Calculations on InGaSe2 (No. 23) with PET-MAD-S 1.6 (machine-learned potential) yield a volume per atom of 26 Å3/atom. Calculations on PbSnSeTe (No. 123) with revTPSS yield a volume per atom of 31 Å3/atom. With revTPSS, we obtain for Cd3ZnS3Se (No. 160) (+1.6% equibiaxial strain in (10-10)) a calculated band gap E_g of 1.2 eV. With PET-OMat-S (machine-learned potential), we obtain for Sr2CdMoS6 (No. 87) a B_0 of 58 GPa. Calculations on Ba2HfS4 (No. 139) (-1.5% equibiaxial strain in (100)) with PET-MAD-S 1.6 (machine-learned potential) yield a ΔE vs. the undeformed cell of 5.663 meV per atom and a half-trace of the in-plane stress tensor (compression negative) of -2.259 GPa. With PET-OMAD-S+D3(BJ) (machine-learned potential), we obtain for InBAsP (No. 31) (-2.4% equibiaxial strain in (001)) a ΔE vs. the undeformed cell of 10.26 meV per atom and a half-trace of the in-plane stress tensor (compression negative) of -3.861 GPa. With PET-OMAD-S (machine-learned potential), we obtain for HfZrO4 (No. 7) (+0.75% equibiaxial strain in (100)) a volume per atom of 12 Å3/atom. With PBE+D3(BJ), we obtain for Au2Cu (No. 164) (ε_biax = +1.5% in the (0001) plane, all other strains zero) a DOS within ~0.2 eV of E_F of 0.294 states/eV per atom, a mean carrier speed at the Fermi energy of 11.12 10⁵ m/s, a ΔE vs. the undeformed cell of 7.477 meV per atom and a half-trace of the in-plane stress tensor (compression negative) of 4.827 GPa. Calculations on wurtzite AlN (P63mc) (+1.5% biaxial strain in the (0001) plane, other dimensions held) with revPBE+D3(BJ) yield a ΔE vs. the undeformed cell of 7.299 meV per atom and a half-trace of the in-plane stress tensor (compression negative) of 7.432 GPa. With PET-OMat-S (machine-learned potential), we obtain for Au (-1.5% equibiaxial strain in (001)) a ΔE vs. the undeformed cell of 0.432 meV per atom and a half-trace of the in-plane stress tensor (compression negative) of -0.164 GPa. Calculations on Mg2Co3Ni3C2 (P-4m2) with LDA yield an a of 3.709 Å, a c lattice constant of 7.449 Å, a volumetric mass density of 6.895 g/cc, an avg. NN distance r_NN of 2.007 Å, a d_min(Ni–first shell) of 1.855 Å and a longest Ni–neighbour distance in the first coordination sphere of 1.864 Å. With PBEsol, we obtain for Zr2V (No. 187) a DOS within ~0.2 eV of E_F of 1.316 states/eV per atom. With PBE, we obtain for Pb3S2Se (No. 164) a lowest Γ-point phonon frequency excluding acoustic modes (imaginary reported as negative) of 31.77 cm⁻¹. With GFN1-xTB (tight binding), we obtain for AgCuBr2 (No. 160) (+2.25% strain applied along the [0001] axis) a volume per atom of 28 Å3/atom. Calculations on GeC (No. 44) with PET-OMat-S (machine-learned potential) (remark: doubtful: it includes the strain energy of another functional's geometry) yield an E_form of 0.7 eV atom⁻¹. With LDA, we obtain for a freestanding sheet of Al6Se5S (+0.5% in-plane biaxial strain) an IP of 6.0 eV. Calculations on MgGa2GeN4 (I-4) (+0.75% biaxial strain in the (001) plane) with PBEsol yield an a of 4.538 Å, a c lattice constant of 9.023 Å, a volumetric mass density of 5.227 g/cc, an avg. NN distance r_NN of 1.924 Å, a d_min(Ge–first shell) of 1.884 Å and a longest Ge–neighbour distance in the first coordination sphere of 1.884 Å. Calculations on Pb2ZrSnO6 (No. 123) (P = 4 GPa) with LDA yield a volume per atom of 13 Å3/atom. With LAK, we obtain for InAl3N4 (No. 8) (+3% strain applied along the [010] axis) an average electron effective mass of 0.27 mₑ. Calculations on ScTaO4 (No. 65) with PBE (remark: without LO-TO splitting) yield a highest phonon wavenumber at q = 0 (without LO–TO splitting) of 791 cm⁻¹. With PBEsol, we obtain for MnFeCo2 (No. 44) a longest Fe–neighbour distance in the first coordination sphere of 2.844 Å. Experimentally, Co (Fm-3m) has a C12 of 160 GPa (298 K), a C44 of 92 GPa (298 K) and a Poisson's ratio of 0.337 (β (fcc), 298 K). Experimentally, Co (P63/mmc) has a transverse speed of sound of 3.049 km/s (298 K). Experimentally, Co (cubic close-packed (fcc), nanocrystalline, Fm-3m) has an ordered moment of 1.8 μB (film, 21.6 nm, for Co, 300 K, SQUID magnetometry). Experimentally, Co (hcp, P63/mmc) has a longitudinal speed of sound of 5730 m/s (293 K). Calculations on Co (Fm-3m) with LDA yield an elastic stiffness c12 of 223.0 GPa, an elastic stiffness c44 of 183.0 GPa, a maximum spin magnetic moment on a single atom of 1.558 Bohr magnetons, a Hill-averaged Poisson ratio of 0.297, a longitudinal sound velocity v_l (polycrystalline) of 6.753 km/s and a polycrystalline shear wave velocity of 3.627 km/s. Experimentally, unstrained MgSiO3 (enstatite, Pbca) has a band gap of 8.8 eV (300 K, normal-incidence specular reflectance). Calculations on akimotoite (MgSiO3) (No. 148) (+1.5% equibiaxial strain in (0001)) with HSE06@PBE yield a calculated band gap E_g of 7.7 eV. Calculations on CrCoZnSi (No. 216) (P = 6 GPa) with PET-OMat-S (machine-learned potential) yield a volume per atom of 12 Å3/atom. With PBEsol, we obtain for AuGa3 (Pm-3n) a volume per atom of 18 Å3/atom. With GW (G₀W₀@PBE), we obtain for Pb2HfZrO6 (No. 123) (P = 6 GPa) a calculated band gap E_g of 2.7 eV. Calculations on Hg3Zn3OTe5 (No. 156) with MACE-MPA-0+D3(BJ) (machine-learned potential) (remark: without LO-TO splitting) yield a highest phonon wavenumber at q = 0 (without LO–TO splitting) of 461 cm⁻¹. With PBE, we obtain for a freestanding sheet of PbO an EA of 2.0 eV. With r2SCAN, we obtain for Cs2SnBr6 (Fm-3m) a calculated band gap E_g of 1.8 eV. With r2SCAN, we obtain for W3MoGeSi7 (No. 8) a volume per atom of 14 Å3/atom. When FeAs (Pnma) is measured, a = 5.44, b = 3.371, c = 6.026 Å (diffraction, on the paper's own axes). When unstrained FeAs (Pnma) is measured, the density is 7.85 g/cm³ (300 K). With PBEsol, we obtain for MnP-type FeAs (+1.6% equibiaxial strain in (001)) an a of 5.469 Å, a b-axis length of 3.270 Å, a c lattice constant of 5.886 Å, a volumetric mass density of 8.251 g/cc, an avg. NN distance r_NN of 2.314 Å and a d_min(As–first shell) of 2.314 Å. Calculations on alpha-LiAlO2 (R-3m) (-2.4% biaxial strain in the (0001) plane) with PBEsol (remark: doubtful) yield an optical birefringence (extraordinary minus ordinary) of -0.034.